When moncheite (platinum ditelluride) (+3% uniaxial strain along [0001]) is calculated with r2SCAN+D3(BJ) (remark: without LO-TO splitting), the highest Γ-point phonon frequency is 171 cm⁻¹.
When orthorhombic PbSnTe2 (Pmma, orthorhombic) (+1% biaxial strain in the (001) plane, other dimensions held) is calculated with DFT-PBEsol, the strain energy is 1.800 meV/atom and the mean in-plane stress σ∥ (positive = tensile) is 0.997 GPa.
When tetragonal PdNiGeSi (P4mm, tetragonal) (+1.6% biaxial strain in the (100) plane) is calculated with PET-OMat-S (machine-learned potential), the volume is 14.0 Å³/atom.
We ran DFT-PBE on trigonal Al5GaAs6 (P31m, trigonal) and found that its E_f is -0.46 eV/atom.
When hexagonal Zr6VTe2 (P-62m, hexagonal) is calculated with MACE-MPA-0 (machine-learned potential), the volume is 21.5 Å³/atom.
When hexagonal magnesium oxide (P63mc, hexagonal) is calculated with MACE-MPA-0+D3(BJ) (machine-learned potential), the volume is 11.9 Å³/atom. Experiment gives MgO (Fm-3m) a volume of 9.34 Å³/atom (diffraction).
When alpha-magnesium (-0.8% biaxial strain in the (11-20) plane) is calculated with vdW-DF-cx, the volume is 22.6 Å³/atom. In experiments on unstrained Mg (P63/mmc), the volume is 23.79 Å³/atom (diffraction).
We ran RPBE on trigonal Hf2ZrC2N (P3m1, trigonal) (+2.4% biaxial strain in the (0001) plane) and found that its density of states within about 0.2 eV of the Fermi energy is 0.176 states/eV per atom.
When Y3In3AlGaN8 (Cm) (-1.2% uniaxial strain along [001]) is calculated with DFT (LDA), the computed lowest direct bandgap is 1.231 eV.
When Zn2SSe (P-4m2) (+0.8% biaxial strain in the (110) plane) is calculated with GW (G0W0@PBEsol), the computed bandgap energy is 2.32 eV.
We ran DFT-PBE on B2 ScAl (on the lattice of ScPt) (remark: doubtful) and found that its ⟨vF⟩ is 4.564 10⁵ m/s.
When tetragonal La2PdNiAl6 (P4mm, tetragonal) is calculated with DFT-PBE, the a is 4.341 Å and the length of lattice vector c is 10.60 Å.
When orthorhombic Pb2ZrSnO6 (Pmm2, orthorhombic) is calculated with DFT-PBEsol, the electron effective mass is 0.34 m_0.
When monoclinic WReSe4 (P21/m, monoclinic) is calculated with PET-OMAD-S (machine-learned potential) (remark: doubtful: it includes the strain energy of another functional's geometry), the E_f is -0.40 eV/atom.
We ran DFT-PBEsol on cubic Co5N8 (F-43m, cubic) (on the lattice of Co5O8) and found that its net magnetic moment μ is 0.09 μ_B/atom.
When L12 Ni3Ge (Pm-3m) is calculated with DFT-PBEsol, the E_f is -0.34 eV/atom. Experiment gives it a formation enthalpy of -117 kJ/mol.
When trigonal InGaAlP3 (P3m1, trigonal) is calculated with PET-MAD-S 1.6+D3(BJ) (machine-learned potential) (remark: without LO-TO splitting), the highest Γ-point phonon frequency is 441 cm⁻¹.
We ran DFT-PBEsol on orthorhombic CoPt2Ni (Pmmm, orthorhombic) (-1.5% biaxial strain in the (001) plane) and found that its distance from Ni to its farthest first-shell neighbor is 2.700 Å and its out-of-plane strain normal to (001) is 1.185 %.
When hexagonal InGa2As3 (P63mc, hexagonal) is calculated with SevenNet-l3i5 (machine-learned potential), the bulk modulus B is 52 GPa.
We ran DFT-r2SCAN on cubic MgZn3S4 (Pm-3m, cubic) (at 10 GPa) (remark: doubtful: the gap is so narrow that the bands may be crossed or inverted) and found that its computed bandgap energy is 0.13 eV. In experiments on Zn0.75Mg0.25S (alloy, P63mc), the band gap is 3.95 eV (film, 300 K, optical transmission).
We ran DFT (LDA) on hexagonal SrAgAs (P63/mmc, hexagonal) (-1.2% uniaxial strain along [1-100]) and found that its mean transverse strain ε_trans is 0.392 %.
We ran DFT (LDA) on trigonal rubidium hexafluorostannate (P-3, trigonal) (+3.6% shear strain between [0001] and [1-100]) and found that its electron effective mass is 0.61 m_0.
When rhombohedral Ge2ZrTiO6 (R3m, rhombohedral) is calculated with optB88-vdW, the computed lowest direct bandgap is 2.764 eV.
When hexagonal Zr3Co3Ge2Si (P-6, hexagonal) is calculated with DFT-PBEsol, the net magnetic moment μ is 0.07 μ_B/atom.
We ran DFT-PBEsol on rock-salt sodium fluoride and found that its crystallographic density Dx is 2.812 g/cc, its mean distance to the closest neighbouring atom is 2.314 Å, its a is 4.629 Å and its average F-site bond length (6 nearest neighbors) is 2.314 Å. Experimentally, it has a density of 2.78 g/cm³ (villiaumite) and a = 4.634 Å (303 K, diffraction).
When hexagonal Nb3S4 (P63/m, hexagonal) is calculated with r2SCAN+SOC, the volume is 19.5 Å³/atom.
When wurtzite indium antimonide (P63mc, hexagonal) is calculated with DFT-PBE, the bulk modulus B is 37 GPa. In experiments on InSb (zincblende, F-43m), the bulk modulus is 47 GPa.
When tetragonal MgMnSe2 (P-4m2, tetragonal) (at 1 GPa) is calculated with PBE+U, the highest spin magnetic moment among all atomic sites is 4.514 Bohr magnetons.
We ran RPBE on orthorhombic SnSiO4 (Cmmm, orthorhombic) (+1.2% biaxial strain in the (010) plane) and found that its lowest zone-centre optic mode frequency (negative when imaginary) is 142.1 cm⁻¹.
We ran DFT-PBEsol on orthorhombic strontium orthoplumbate (Pbam, orthorhombic) (-1.5% uniaxial strain along [100]) and found that its computed bandgap energy is 1.51 eV. In the lab, Sr2PbO4 (Pbam) shows an optical gap of 1.75 eV (roughly, at room temperature, by diffuse reflectance, on a powder).
We ran PBE+U on Zn2Cr3MnO8 (C2/m) and found that its volume is 10.9 Å³/atom.
We ran SevenNet-0 (machine-learned potential) on rhombohedral Hf2ZrNbO8 (R3m, rhombohedral) and found that its Voigt–Reuss–Hill shear modulus is 96.67 GPa, its E_Hill is 255.1 GPa, its C11 is 354.6 GPa, its C12 is 154.0 GPa, its C13 is 193.3 GPa and its C33 is 326.8 GPa.